Simulation summary

According to DFT-r2SCAN, cobalt arsenide (CoAs) (Pnma) has a magnetic moment of 0.17 μB per atom. At the r2SCAN+U level, CaV2O5 (Pmmn) shows a largest atomic moment of 0.71 μB, a magnetisation of 0.00 T and a lead of parallel spins over the best other order of -15 meV per magnetic atom. At the DFT-r2SCAN level, Li2SnGeS4 (101) (I-42m) shows a surface energy of 0.28 J/m². According to r2SCAN+rVV10, chalcopyrite magnesium germanium arsenide has a bulk modulus of 61 GPa. According to DFT-HSE06, Ba3In2O5Cl2 (I4/mmm) has a bulk modulus in HSE06 of 65.3 GPa, a shear modulus in HSE06 of 34 GPa and a Young's modulus in HSE06 of 87 GPa. According to anisotropic Eliashberg theory in r2SCAN, TiNbAs (Pnma) has a superconducting temperature by anisotropic Eliashberg theory in r2SCAN of 0.2 K. According to DFT-r2SCAN, the Ta-W-Mo compound Ta6W3Mo (P21/m) has a magnetic moment of 0.00 μB per atom. According to DFT-r2SCAN, the (100) surface of InAl2N3 (indium aluminum nitride) (Cmc21) has a surface energy of 2.03 J/m². At the DFT-r2SCAN level, Ca3Ag2Zn2P4 (calcium silver zinc phosphide) (P-3m1) shows a magnetic moment of 0.00 μB per atom. At the PBEsol+DMFT at 600 K with a fixed double counting, paramagnetic level, ZrGa2-type TiAl2 shows a paramagnet's gap by DMFT of 0.0 eV, a mass enhancement by DMFT of 1.18, an electronic heat capacity coefficient γ by DMFT, per formula unit of 3.2 mJ/(mol K²), an instantaneous local moment by DMFT of 1.654 μB and a lasting local moment by DMFT of 0.13 μB. At the DFT-r2SCAN level, the (011) surface of Ta2CoB2 (tantalum cobalt boride) (Immm) shows a work function of 3.82 eV. At the DFT-r2SCAN level, AuScO2 (gold scandium oxide) (P63/mmc) shows a magnetic moment of 0.00 μB per atom. At the DFT-r2SCAN level, orthorhombic sodium perchlorate (Cmcm) shows a volume of 13.2 Å³ per atom. Experimentally, NaClO4 (Cmcm) has a volume of 13.58 Å³/atom (diffraction). According to DFT-r2SCAN, the (211) surface of Ta4BeB3 (tantalum beryllium boride) (Amm2) has a surface energy of 3.48 J/m². According to DFT-HSE06, TlLa3O6 (thallium lanthanum oxide) (Ia-3) has a theoretical band gap of 2.35 eV. According to DFT-r2SCAN, the La-Ir-Sn compound LaIrSn (P-62m) has a volume of 23.1 Å³ per atom. At the derived from the RPA on formation and cohesion (on r2SCAN's orbitals) level, zircon-type yttrium orthovanadate shows a formation energy per O atom by the RPA of -4.76 eV. According to AFQMC on cohesion (against r2SCAN+rVV10), Al3AsSe3 (Cm) has a correction by AFQMC to the cohesive energy of -0.07 eV per atom. According to DFT-r2SCAN, Sc4Al2O9 (scandium aluminum oxide) (P21/c) has a density of 3.63 g/cm³, an energy above competing phases of 86 meV/atom and a cohesive energy of 6.85 eV/atom. At the DFT-r2SCAN level, CaMnSb2 (P4/nmm) shows a formation energy of -0.69 eV per atom. At the DFT-HSE06 level, InTeS (Pc) shows a theoretical band gap of 0.41 eV. At the DFT-r2SCAN level, TiSnO4 (titanium tin oxide) (P-421m) shows a shear modulus of 107 GPa and a Young's modulus of 275 GPa. At the DFT-r2SCAN level, SrAuO2 (C2/m) shows a shear modulus of 35 GPa and a Young's modulus of 93 GPa. According to DFT-r2SCAN, SrBe3O4 (strontium beryllium oxide) (P-62c) has a formation energy of -2.99 eV per atom. According to DFT-r2SCAN, the Ti-Mo-Co compound Ti4MoCo (Amm2) has a bulk modulus of 140 GPa. According to r2SCAN+U, PrVO3 (praseodymium vanadium oxide) (P21/c) has a volume of 12.0 Å³ per atom. In the lab, PrVO3 (Pm-3m) shows a volume of 11.77 Å³/atom (diffraction). According to DFT-r2SCAN, the (01-18) surface of Ni-Ir compound Ni3Ir2 (R-3m) has a work function of 4.91 eV. According to DFT-r2SCAN, Na2HfSi2O7 (001) (P-1) has a surface energy of 1.03 J/m². According to DFT-HSE06, AlSiCN (Pca21) has a theoretical least direct gap of 4.34 eV. According to r2SCAN0, BaTh(PO4)2 (C2/c) has a theoretical band gap of 8.77 eV. According to optB86b-vdW, Bi4As2Se3 (P-3m1) has a volume of 28.0 Å³ per atom. At the r2SCAN+rVV10 level, SiAs4Te7 (P-3m1) shows a density of 6.17 g/cm³, an energy above competing phases of 73 meV/atom and a cohesive energy of 2.84 eV/atom.